crystal & space group & theory & cell volume per atom [Å³ per atom] & lab value \\
\hline
SnK$_2$As$_2$S$_6$ & P-3, no. 147 & r2SCAN+rVV10 & 25.2 & volume = 25.59 Å³/atom (293 K, diffraction) \\
Ga8SiO14 & Pmc21 & r²SCAN & 12.6 & - \\
CoFe$_6$Si & R-3m, no. 166 & r²SCAN & 11.5 & - \\
CaMgHg & Pnma & r²SCAN & 25.8 & - \\
BaAs2 & Pc & r²SCAN & 30.2 & volume = 28.99 Å³/atom (diffraction) \\
Al$_5$In$_3$O$_{12}$ & Ia-3d, no. 230 & r²SCAN & 10.4 & - \\
Sc2RhIn & Fm-3m & r²SCAN & 19.4 & - \\
Hf$_5$ScN$_6$ & C2/m, no. 12 & r²SCAN & 11.5 & - \\